PET-OMat-S (machine-learned potential) gives Zn2SSe in P-4m2 (-0.75% biaxial strain in the (110) plane) a volume of 21.7 A^3/atom.

PBEsol predicts that TaBSn2 in P3m1 has a volume of 20.3 A^3/atom.

r²SCAN predicts that Cu2O in Pn-3m has a volume of 12.9 A^3/atom. As measured, it has a volume of 12.96 Å³/atom (diffraction).

PBE gives TmV6GaGe5 in P-6m2 a volume of 15.6 A^3/atom.

PBE predicts that Pt2TaSi in Pmc21 has a volume of 16.0 A^3/atom.

SevenNet-0 (machine-learned potential) gives wurtzite InAs (biaxially strained by -2% in the (0001) plane) a volume of 28.9 A^3/atom. When unstrained InAs (F-43m) is measured, the volume is 27.79 Å³/atom (diffraction).

LDA predicts that ZrHf3Si4 in Pmm2 has a volume of 16.8 A^3/atom.

PET-OMat-S (machine-learned potential) predicts that VIrSi in F-43m has a volume of 15.8 A^3/atom.

PBE predicts that MnNiBi2 in P-3m1 has a volume of 21.7 A^3/atom.

r²SCAN predicts that ordered Ge0.75Si0.25O2 in C2 (biaxially strained by -1% in the (001) plane) has a volume of 14.3 A^3/atom.

rev-vdW-DF2 gives HfPtSe4 in C2/m (biaxially strained by +2% in the (100) plane) a volume of 23.9 A^3/atom.

PBE gives Sn3SSe2 in Immm a volume of 26.9 A^3/atom.

PBEsol gives SnGeSc2Sb2S8 in C222 (biaxially strained by +3% in the (001) plane) a volume of 22.9 A^3/atom.

PET-OMat-S (machine-learned potential) gives CoCu3 in Pm-3m a volume of 11.6 A^3/atom.

PBE predicts that LaYRu4Sb4 in C2/m has a volume of 21.8 A^3/atom.

PBEsol predicts that GeC5 in P3m1 (biaxially strained by +1.2% in the (0001) plane) has a volume of 7.8 A^3/atom.